Crystal; Symmetry; System; Theory; Remark; Result; measured
Ga6N2P2SbAs; P1; -; r²SCAN; -; average DOS within approximately ±0.4 eV of the Fermi level 0.044 states/eV per atom; -
sodium silver lithium antimonide NaAg3Li2Sb2; P3m1; -; r2SCAN+D3(BJ); -; average DOS within approximately ±0.4 eV of the Fermi level 0.057 states/eV per atom; -
Pb3Si2Ge; Cm; -; GGA-PBEsol; -; "average DOS within approximately ±0.4 eV of the Fermi level 0.138 states/eV per atom; maximum zone-centre vibrational frequency of the computational cell 354.4 1/cm"; -
In7SnPb intermetallic; P312; -; LDA (VWN); -; average DOS within approximately ±0.4 eV of the Fermi level 0.458 states/eV per atom; -
silver cadmium bismuth oxide Ag3Cd2BiO6; C2/m; -3% biaxial strain in the (010) plane; AM05; -; average DOS within approximately ±0.4 eV of the Fermi level 0.215 states/eV per atom; -
iron(II) oxide; Cmcm; -; GGA-PBEsol; -; "average DOS within approximately ±0.4 eV of the Fermi level 0.701 states/eV per atom; largest local spin magnetic moment μ_spin 3.196 μB"; FeO (Fm-3m): ordered moment 4.03 μB (for Fe, for the composition Fe₀.₉₉O, at 8 K, by neutron diffraction, on a powder)
ε-dititanium nitride; -; -; rSCAN; -; average DOS within approximately ±0.4 eV of the Fermi level 0.473 states/eV per atom; -
SiPt; Pm-3m; -; BLYP; -; average DOS within approximately ±0.4 eV of the Fermi level 0.470 states/eV per atom; -
D019 Ti3In; P63/mmc; -; GGA-PBEsol; -; average DOS within approximately ±0.4 eV of the Fermi level 1.241 states/eV per atom; -
FeIr4; I4/m; -; SOGGA; not the ground state; "average DOS within approximately ±0.4 eV of the Fermi level 1.020 states/eV per atom; spin polarization near the Fermi level 2.70 %; largest local spin magnetic moment μ_spin 2.336 μB"; -
Mo2RuAl3 intermetallic; P6_3/mmc; -; HSE; -; average DOS within approximately ±0.4 eV of the Fermi level 0.438 states/eV per atom; -
ScAlRu2 intermetallic; Fm-3m; -; r²SCAN; -; "average DOS within approximately ±0.4 eV of the Fermi level 0.903 states/eV per atom; shear modulus (VRH average) 76.61 GPa; Hill-averaged Young's modulus 201.4 GPa; maximum zone-centre vibrational frequency of the computational cell 306.1 1/cm; energy of mixing ΔE_mix (reference states: ScRu and AlRu, both in space group Pm-3m) 40.69 meV per atom; Poisson's ratio from the Hill-averaged bulk and shear moduli 0.315"; -
TiNiSi; Pnma; on the lattice of TiPtSi; LDA; -; average DOS within approximately ±0.4 eV of the Fermi level 0.641 states/eV per atom; -
La4Pb3GeO4; I4mm; on the lattice of La4SnPb3O4; LDA; doubtful; average DOS within approximately ±0.4 eV of the Fermi level 0.334 states/eV per atom; -
InGa3P2Bi2; Amm2; -; r2SCAN+D4; -; average DOS within approximately ±0.4 eV of the Fermi level 0.083 states/eV per atom; -
zinc cadmium oxide ZnCdO2; P4/mmm; -; vdW-DF3-opt2; -; "average DOS within approximately ±0.4 eV of the Fermi level 0.149 states/eV per atom; energy of mixing ΔE_mix (reference states: ZnO and CdO, both in space group Fm-3m) 106.6 meV per atom"; -
BaCu2O3; Cmmm; -; vdW-DF3-opt2; -; average DOS within approximately ±0.4 eV of the Fermi level 0.303 states/eV per atom; -
V3Zn6Al2Ga intermetallic; C2/m; at 8 GPa; r2SCAN+D3(BJ); -; average DOS within approximately ±0.4 eV of the Fermi level 0.304 states/eV per atom; -
nickel palladium zinc arsenide Ni3PdZn4As4; P-43m; -; LDA; -; "average DOS within approximately ±0.4 eV of the Fermi level 0.338 states/eV per atom; energy of mixing ΔE_mix (reference states: NiZnAs and PdZnAs, both in space group F-43m) 1.320 meV per atom"; -
Ru2ZrGe; P4/mmm; -; rev-vdW-DF2; -; average DOS within approximately ±0.4 eV of the Fermi level 0.269 states/eV per atom; -
Zr2STe3; Cm; -; r2SCAN+D3(BJ); -; average DOS within approximately ±0.4 eV of the Fermi level 0.183 states/eV per atom; -
Ga2AlInN2As2; Pm; -; LAK; -; average DOS within approximately ±0.4 eV of the Fermi level 0.016 states/eV per atom; -
hafnium zirconium molybdenum nitride HfZr3Mo4N4; I4mm; -; r2SCAN+SOC; -; average DOS within approximately ±0.4 eV of the Fermi level 0.396 states/eV per atom; -
Hf2ZrS2Te3Se; Cm; -; LDA; -; average DOS within approximately ±0.4 eV of the Fermi level 0.222 states/eV per atom; -
B1 zirconium carbide; -; -; HISS+SOC; -; average DOS within approximately ±0.4 eV of the Fermi level 0.075 states/eV per atom; -
hafnium zirconium vanadium nitride HfZr3V4N4; I4mm; -; r2SCAN+SOC; -; average DOS within approximately ±0.4 eV of the Fermi level 0.423 states/eV per atom; -
NbW3; P4/mmm; -; LAK; -; average DOS within approximately ±0.4 eV of the Fermi level 0.366 states/eV per atom; -
zirconium niobium vanadium nitride ZrNb4VN6; R3; -; HISS; -; average DOS within approximately ±0.4 eV of the Fermi level 0.223 states/eV per atom; -
barium calcium molybdenum oxide BaCaMo4O8; Amm2; +3.6% uniaxial strain along [001]; r2SCAN+SOC; -; "average DOS within approximately ±0.4 eV of the Fermi level 0.304 states/eV per atom; E_strained − E_unstrained 12.55 meV per atom; stress along the uniaxial loading direction (positive for tension) 9.411 GPa"; -
cobalt palladium nickel nitride CoPdNi2N; P4/mmm; -; MS0; not the ground state; "average DOS within approximately ±0.4 eV of the Fermi level 0.626 states/eV per atom; spin polarization near the Fermi level -18.17 %; largest local spin magnetic moment μ_spin 1.731 μB"; -
CoCu4 intermetallic; C2/m; -; HSE; -; "average DOS within approximately ±0.4 eV of the Fermi level 0.293 states/eV per atom; spin polarization near the Fermi level -23.51 %; largest local spin magnetic moment μ_spin 2.171 μB"; -
Cu3Si; P2/m; on the lattice of Pt3Si; r²SCAN; -; average DOS within approximately ±0.4 eV of the Fermi level 0.365 states/eV per atom; -